formula & space group & system & expt. & method & remark & result \\
\hline
Si3Ge5 & P-43m & - & - & DFT (PBEsol) & - & elastic Debye temperature θ$_D$ 423.0 K \\
ordered GaSe$_{0.5}$S$_{0.5}$ & P$\bar{3}$m1 & - & - & DFT (PBE) & - & computed bandgap energy 1.2 eV \\
Ag (metallic silver) & R$\bar{3}$m & (0001) slab, 7.3 Å thick & - & r2SCAN meta-GGA & doubtful & average DOS within approximately ±0.2 eV of the Fermi level 0.288 states/eV per atom \\
AgGaTe$_2$ (silver gallium ditelluride) & I$\bar{4}$2d & Sn substituting for Ga, 1 in every 8 substituted & undoped AgGaTe2 (chalcopyrite, I-42d): band gap 1.35 eV & r2SCAN meta-GGA & doubtful & computed widest band gap in the vicinity of the Fermi level 0.314 eV \\
CuZnSe2 & R3m & (11-20) surface, 7.8 Å film & - & DFT (PBEsol) & - & avg. NN distance r$_{NN}$ 2.332 angstrom; film thickness measured between the outermost atomic centers 6.523 angstrom; smallest interatomic separation 2.305 angstrom \\
Mg$_6$SnAs & Amm2 & - & - & DFT-LDA & - & average DOS within approximately ±0.4 eV of the Fermi level 0.364 states/eV per atom \\
ZrSn$_2$PtSe$_8$ & P2/m & - & - & PBE+D3(BJ) & - & computed bandgap energy 0.0 eV \\
Ta$_2$PdSe$_6$ & C2/m & - & - & r²SCAN+rVV10 & - & average DOS within approximately ±0.2 eV of the Fermi level 0.123 states/eV per atom \\
Pb$_2$LaNbS$_5$O & Pmm2 & - & - & DFT (PBEsol) & - & average nearest-neighbor distance for sulfur atoms 2.483 angstrom \\
ordered Mg$_{0.5}$Zn$_{0.5}$Si$_{0.5}$Ge$_{0.5}$O$_3$ & R3 & - & - & DFT (PBE) & - & formation energy per atom -2.1 eV per atom \\
ZnS (zinc(II) sulfide) & P3m1 & Cl substituting for S (site 8 of 8), Cl doping level: 4.17% & undoped ZnS (β, zincblende, F-43m): band gap 3.84 eV & RPBE & - & computed widest band gap in the vicinity of the Fermi level 1.933 eV; computed gap between the highest occupied and lowest unoccupied levels 0.000 eV \\
Sr2HfSnO6 & C2/m & Pb substituting for Sn, 1 in 4 & - & SevenNet-l3i5 (machine-learned potential) & - & ΔE$_{sub}$ 2.8 eV \\
LuSc$_2$F$_9$ & Cmmm & neutral native Lu interstitial, 24 atoms/cell & - & DFT (PBE) & - & net spin magnetization integrated over the cell 1 μB; maximum atom-resolved spin moment 0.198 μB \\
spinel zinc indate & - & neutral Cu at an interstitial site, 28-atom host supercell, chemical potentials taken from the elemental phases & - & DFT (PBEsol) & doubtful: it includes the strain energy of another functional's geometry & formation energy 2.1 eV \\
β-nickel monoaluminide & - & (110) slab, 6.1 Å thick & - & SevenNet-0 (machine-learned potential) & - & γ$_{surf}$ 1.2 J/m^2 \\
LaTiGe$_2$ & Cmcm & (001) slab, 4.1 Å thick & - & DFT (PBEsol) & - & electron work function 3.3 eV \\
GaSe (gallium monoselenide) & P6$_3$/mmc & (10$\bar{1}$0) slab, 13.0 Å thick & - & PET-MAD-S 1.6 (machine-learned potential) & - & γ$_{surf}$ 0.3 J/m^2 \\
BP & Imm2 & neutral Li interstitial, under -1.2% of biaxial strain in the (110) plane, 32-atom cell & - & DFT (PBEsol) & - & maximum displacement of a host atom from its unrelaxed position 0.059 angstrom \\
GaAl$_2$P$_3$ & Imm2 & -2% biaxial strain in the (100) plane ({110} of the parent cubic lattice) & - & DFT-LDA & - & computed widest band gap in the vicinity of the Fermi level 1.197 eV; computed gap between the highest occupied and lowest unoccupied levels 1.197 eV \\
zinc-blende GaP & F-43m & (110) surface, 3.8 Å film & surface energy 1.9 J/m² (zinc-blende, (110) face) & PET-OMAD-S (machine-learned potential) & - & γ$_{surf}$ 0.7 J/m^2 \\
Fe3Co2 & - & (0001) film, about 8 Å thick ({111} on the underlying cubic axes) & - & DFT (PBE) & - & a-axis lattice constant 4.023 angstrom; avg. NN distance r$_{NN}$ 2.366 angstrom; distance between the outermost atomic planes 7.011 angstrom \\
CoNiGeSi & P2$_1$ & - & - & DFT-LDA & - & average DOS within approximately ±0.2 eV of the Fermi level 0.477 states/eV per atom \\
Sc$_2$CN & P4/mmm & (110) slab, 11.5 Å thick & - & DFT (PBEsol) & - & electron work function 4.2 eV \\
HfReS$_2$Te$_2$ & Imm2 & - & - & WC & - & average DOS within approximately ±0.4 eV of the Fermi level 0.473 states/eV per atom \\
Ti3CN2 & Immm & - & - & MACE-MPA-0 (machine-learned potential) & - & bulk modulus 285 GPa \\
Sb$_2$Te$_3$ (antimony tritelluride) & R$\bar{3}$m & sheet, 1-layer-thick film & - & r²SCAN+D3(BJ) & - & EA 4.1 eV \\
chalcopyrite cadmium tin diarsenide & - & (110) slab, 6.5 Å thick & CdSnAs2 (I-42d): electron affinity 4.9 eV & DFT (PBE) & - & EA 4.6 eV \\
MgIn & P4/mmm & - & volume 23.03 Å³/atom (diffraction) & MACE-MPA-0 (machine-learned potential) & - & volume 24 Å³ per atom \\
BiSbSe3 & R3m & sheet, 1 layer & - & HSE06 hybrid DFT & doubtful & EA 4.9 eV \\
In$_5$GaN$_6$ & P31m & (10$\bar{1}$0) slab, 5.2 Å thick & - & DFT (PBEsol) & - & γ$_{surf}$ 1.5 J/m^2 \\
Ti$_6$CN$_5$ & P2/m & Pb substituting for Ti (site 2 of 4), 1 in every 12 substituted & - & PET-OMat-S (machine-learned potential) & - & ΔE$_{sub}$ 8.8 eV \\
Ge$_6$SiC & P3m1 & In substituting for Ge (site 3 of 6), 1 in every 24 substituted & - & MACE-MPA-0 (machine-learned potential) & - & ΔE$_{sub}$ 0.9 eV \\